First-principles data

| compound | symmetry | case | theory | remark | ω_max(Γ) [1/cm] | observed |
|---|---|---|---|---|---|---|
| trigonal cesium tin hydride (Cs2SnH6) | P-3m1, #164 | - | DFT-HSE06 | without LO-TO splitting | 1585 | - |
| tetragonal Pb4CdS3Se2 | I4mm, #107 | (110) in-plane biaxial strain of +0.75% | DFT-PBEsol | without LO-TO splitting | 207 | - |
| tetragonal MgAg2SiS4 | P-42m, #111 | - | DFT-PBEsol | without LO-TO splitting | 488 | - |
| rhombohedral Ga3Al2N4P | R3m, #160 | (10-10) in-plane biaxial strain of -1% | DFT-r2SCAN | without LO-TO splitting | 769 | - |
| monoclinic Ta4CO | C2/m, #12 | - | DFT-PBEsol | without LO-TO splitting | 671 | - |
| cubic calcium strontium silicide (CaSrSi) | F-43m, #216 | - | DFT-PBEsol | without LO-TO splitting | 200 | - |
| Cu2MgSiSe2Te2 | Fmm2 | - | PET-OMat-S+D3(BJ) (machine-learned potential) | without LO-TO splitting | 381 | - |
| monoclinic InPS | P21/m, #11 | - | PET-OMat-S (machine-learned potential) | without LO-TO splitting | 365 | - |
| tetragonal zirconium nickel germanide (ZrNiGe) | P4/nmm, #129 | - | DFT-PBEsol | without LO-TO splitting | 274 | - |
| cubic BaRaCaSeO6 | F-43m, #216 | at the lattice parameters of BaRaCaTeO6 | DFT-PBEsol | without LO-TO splitting | 632 | - |
| monoclinic sodium antimonite | C2/c, #15 | - | DFT-PBEsol | without LO-TO splitting | 580 | - |
| LaNiO3 | Imma | +1.5% shear strain between [010] and [001] | DFT-PBEsol | without LO-TO splitting | 606 | - |
| VMoN | P4/nmm | - | DFT-PBEsol | without LO-TO splitting | 625 | - |
| orthorhombic SiGe | Amm2, #38 | [100], [001] shear strain component = +1.5% | GFN1-xTB (tight binding) | without LO-TO splitting | 431 | Si0.5Ge0.5 (diamond-type random alloy, Fd-3m): highest zone-centre phonon = 490 cm⁻¹ (film, 300 K, Raman scattering) |
| orthorhombic CH3Cl | Cmc21, #36 | under 6 GPa | r²SCAN+D3(BJ) | without LO-TO splitting | 3232 | - |
| trigonal hafnium zirconium titanium sulfide (HfZrTiS6) | P3m1, #156 | - | rVV10 | without LO-TO splitting | 346 | - |